At the PBEsol level, moissanite-6H (SiC) (P63mc before relaxation) shows an energy relative to the P3m1 structure of -0.36 meV/atom.
At the PBE+D3(BJ) level, ZrTiS4 (P-3m1) (+2% biaxial strain in the (0001) plane) (remark: without LO-TO splitting) shows a top optical phonon of 352 cm⁻¹.
According to revPBE, NbTa2P3 (P-6) has a calculated band gap of 0.00 eV.
According to PBE, Pd5Sr (P6/mmm) (remark: doubtful: it includes the strain energy of another functional's geometry) has an energy of formation of -0.33 eV per atom.
According to RPBE, an atomically thin sheet of HfSTe (remark: doubtful: the gap is so narrow that the bands may be crossed or inverted) has a calculated smallest direct gap of 0.736 eV.
According to r2SCAN, CaF2 (Fm-3m) has a volume of 13.5 Å³ per atom. As measured, it has a volume of 13.59 Å³/atom (diffraction).
At the PBEsol level, stishovite (SiO2) (P42/mnm) (under uniaxial strain of +1.5% in the [110] direction) shows an energy relative to the unstrained cell of 2.751 meV/atom and a uniaxial stress, positive in tension of 7.920 GPa.
At the PBE level, FePt2Ni4 (R-3m) (-2.4% biaxial strain in the (0001) plane) shows a lattice constant a of 2.590 Å, a lattice constant c of 44.69 Å, a density of 13.07 g/cm³, a mean distance to the nearest neighbour of 2.524 Å, a shortest distance from Pt to its first shell of neighbours of 2.590 Å and a longest distance from Pt to its first shell of neighbours of 2.701 Å.